Simulation summary

## orthorhombic SrGeOSe2 (P212121, No. 19), lanthanum incorporated on the strontium sublattice, substituted fraction x = 1/8
DD-r2SCANH results
calculated maximum bandgap in the neighbourhood of the Fermi energy: 1.732 eV
calculated energy separation between the highest filled and lowest empty states: 1.730 eV
M_tot per cell: 1 Bohr magnetons
maximum local spin moment: 0.217 Bohr magnetons
lab value: undoped SrGeOSe2 (P212121): band gap = 3.16 eV (UV-vis diffuse reflectance)

## Mg2Cd5STe6 (Cm), neutral Mg-on-Cd antisite (site 1 of 5), 28-atom cell
GW (G0W0@PBEsol) results
calculated maximum bandgap in the neighbourhood of the Fermi energy: 1.633 eV
calculated energy separation between the highest filled and lowest empty states: 1.633 eV

## triclinic Ba2LaRuO6 (P-1, No. 2), selenium incorporated on the oxygen sublattice (site 3 of 3), substituted fraction x = 1/24
HISS results
remark: not the ground state
calculated maximum bandgap in the neighbourhood of the Fermi energy: 2.688 eV
calculated energy separation between the highest filled and lowest empty states: 2.688 eV
M_tot per cell: 12 Bohr magnetons
maximum local spin moment: 1.969 Bohr magnetons

## monoclinic Ba2SiSe4 (P21/m, No. 11), rubidium incorporated on the barium sublattice (11-fold site), with 12.5% rubidium
r2SCAN+D3(BJ) results
calculated maximum bandgap in the neighbourhood of the Fermi energy: 2.515 eV
calculated energy separation between the highest filled and lowest empty states: 0.000 eV

## rhombohedral B4PAsSb2 (R3m, No. 160)
hybrid DFT (HSE06) results
calculated maximum bandgap in the neighbourhood of the Fermi energy: 1.127 eV
calculated energy separation between the highest filled and lowest empty states: 1.127 eV

## Sc5In3N8 (Pmmm)
hybrid DFT (HSE06) results
calculated maximum bandgap in the neighbourhood of the Fermi energy: 1.861 eV
calculated energy separation between the highest filled and lowest empty states: 1.861 eV

## orthorhombic antimony trisulfide
DD-RSH-CAM results
calculated maximum bandgap in the neighbourhood of the Fermi energy: 1.769 eV
calculated energy separation between the highest filled and lowest empty states: 1.769 eV
lab value: band gap = 1.7 eV (orthorhombic stibnite, single crystal, optical absorption)

## Ga4Al3P4As3 (Cm), neutral O interstitial, 42-atom cell
DFT (r2SCAN) results
calculated maximum bandgap in the neighbourhood of the Fermi energy: 1.815 eV
calculated energy separation between the highest filled and lowest empty states: 1.815 eV